Simulation summary

With HISS+SOC, we obtain for TiPdAl in P-62m an atomic volume of 15.4 A^3/atom. With DFT-PBEsol, we obtain for Sn3Pb3C4Ge2 in Cm a K0 of 79 GPa. With DFT (r2SCAN), we obtain for Ba4PI4Br in C2/m (-0.8% (100) biaxial strain) a lowest zone-centre optic mode frequency (negative when imaginary) of 18.54 1/cm, a direction-averaged optical dielectric constant of 3.814 and a long-wavelength index of refraction (isotropic average) of 1.953. Calculations on Al2NP in P3m1 with HSEsol (remark: doubtful: the gap is so narrow that the bands may be inverted) yield a hole effective mass mh* harmonically averaged over directions of 0.394 m_0. Calculations on HfNb3S6 in R-3 with mTASK yield a calculated minimum direct band gap of 0.888 eV. Calculations on Mg2In2O5 in R3m (uniaxially strained by +1.5% along [0001]) with DD-r2SCANH yield a calculated band gap of 4.13 eV. With PET-OMat-S (machine-learned potential), we obtain for B2NP in Pmc21 (+1.2% (001) biaxial strain) a κl,avg (300 K) of 73.34 W m⁻¹ K⁻¹ and an isotropic average of the lattice thermal conductivity tensor at 300 K in the absence of isotopic disorder of 77.47 W m⁻¹ K⁻¹. With SCAN0, we obtain for InGaN2 in P-4m2 (+2% (100) biaxial strain) a calculated band gap of 1.95 eV. In the lab, In0.5Ga0.5N (alloy, wurtzite, P63mc) shows a band gap of 1.75 eV (film, 295 K, optical absorption). Calculations on MnPt2 in Immm with optB86b-vdW (remark: not the ground state) yield an average DOS within approximately ±0.2 eV of the Fermi level of 1.159 states/eV per atom, a mean carrier speed at the Fermi energy of 3.392 10⁵ m/s, an electron spin polarization in an energy window around EF of 41.91 % and a largest local spin magnetic moment μ_spin of 3.466 μB. With PET-MAD-S 1.6 (machine-learned potential), we obtain for Ge3Sn in P-6m2 a formation enthalpy of 0.05 eV atom⁻¹. Calculations on CaPtFeSi2 in I-4m2 with DFT-PBEsol yield an atomic volume of 15.8 A^3/atom. Calculations on Cd2HgZnTe4 in P3m1 with HISS yield an atomic volume of 33.2 A^3/atom. With PET-MAD-S 1.6 (machine-learned potential), we obtain for InCu in P63/mmc (remark: without LO-TO splitting) a highest phonon wavenumber at q = 0 (without LO–TO splitting) of 234 1/cm. Calculations on Ca3MgSe4 in Pm-3m with DFT-PBEsol (remark: doubtful) yield an ε(0) of 25.3. With r2SCAN50, we obtain for silicon carbide (SiC) in Pnnm (P = 6 GPa) a calculated band gap of 3.53 eV. Measurements on SiC (4H polytype, P63mc) at ambient pressure find a band gap of 3.26 eV. With DFT (r2SCAN), we obtain for ScAuF4 in P4/mmm a formation enthalpy of -2.84 eV atom⁻¹. With r2SCAN+D3(BJ), we obtain for Ag2ZrCl6 in R-3 (+2% biaxial strain in the (0001) plane, other dimensions held) a lowest zone-centre optic mode frequency (negative when imaginary) of 29.99 1/cm. Calculations on LiTaIrGa in F-43m with DFT (r2SCAN) yield a density of 13.03 g/cm³, a mean NN distance of 2.650 Å, an a of 6.120 Å and an average nearest-neighbor distance at the 8-coordinate Ga site of 2.650 Å. With hybrid DFT (HSE06), we obtain for K3ScCl6 in R-3 (uniaxially strained by +1.6% along [0001]) a calculated minimum direct band gap of 5.879 eV, an E_strain of 0.452 meV per atom and a σ_uniaxial (tensile > 0) of 0.289 GPa. With DFT (r2SCAN), we obtain for Zn3PdCu4 in Im-3m an atomic volume of 12.7 A^3/atom. Calculations on Nb4MoAl in P4/mmm with hybrid DFT (HSE06) (remark: without LO-TO splitting) yield a highest phonon wavenumber at q = 0 (without LO–TO splitting) of 329 1/cm. With GW (G0W0 from PBE), we obtain for CsLiSe in P4/nmm a calculated band gap of 3.88 eV. With SCAN, we obtain for V2Pd in P4/nmm a calculated band gap of 0.00 eV. With MS1, we obtain for Pt2Co3 in R-3m (remark: doubtful: it includes the strain energy of another functional's geometry) a formation enthalpy of -0.15 eV atom⁻¹.